We ran CAM-B3LYP on CeRu4P12 in Im-3 (on the r2SCAN structure) and found that its calculated bandgap energy is 2.03 eV. When it is measured, the band gap is 0.09 eV (filled skutterudite, resistivity).
We ran B3LYP on Cu12Sb4S13 in I-43m and found that its calculated bandgap energy is 0.00 eV.
When tarapacaite (CrK2O4) is calculated with AM05, the calculated bandgap energy is 3.06 eV.
We ran HSE on calcite-type FeBO3 (on the r2SCAN+U structure) and found that its calculated bandgap energy is 3.67 eV.
We ran CAM-B3LYP on monoclinic ZnB12O24H10 in P21/c, No. 14 (on the r2SCAN+rVV10 structure) and found that its calculated bandgap energy is 11.05 eV.
We ran PBE0 on perovskite RhLaO3 (on the r2SCAN structure) and found that its calculated bandgap energy is 2.90 eV. Experimentally, it has a band gap of 1.35 eV.
We ran DFT-LDA on Ag3VO4 in C2/c and found that its calculated bandgap energy is 0.78 eV.
When TlAsSe2 in P21/c (on the r2SCAN+rVV10 structure) is calculated with r2SCANh, the calculated bandgap energy is 1.57 eV.
We ran DD-RSH-CAM with spin-orbit coupling on SbSeI in Pnma (on the r2SCAN+rVV10 structure) and found that its calculated bandgap energy is 1.93 eV. In experiments on it, the band gap is 1.7 eV (powder, diffuse reflectance).
When triclinic WCuO4 is calculated with optB86b-vdW, the calculated bandgap energy is 0.51 eV. Experimentally, it has a band gap of 2.3 eV (triclinic, wolframite-related, 300 K, optical absorption).
We ran r2SCAN+D3 on Ruddlesden–Popper Ti2Sr3O7 in I4/mmm, No. 139 and found that its calculated bandgap energy is 2.37 eV. Experiment gives it a band gap of 3.2 eV (layered perovskite).
We ran DFT-LDA on Heusler Ru2TiSn in Fm-3m and found that its calculated bandgap energy is 0.00 eV.
We ran MS2 on rhombohedral Tl3AsSe3 in R3m, No. 160 and found that its calculated bandgap energy is 0.66 eV. In experiments on Tl3AsSe3 (R3m), the band gap is 1.3 eV.
We ran G₀W₀@PBE on rhombohedral BaLiB9O15 in R-3c, No. 167 (on the r2SCAN structure) and found that its calculated bandgap energy is 8.76 eV.
We ran B3LYP on orthorhombic CuRb2Cl4 in Cmce, No. 64 and found that its calculated bandgap energy is 2.80 eV.
We ran RPBE on trigonal Ta2MgBa3O9 in P-3m1, No. 164 and found that its calculated bandgap energy is 3.40 eV.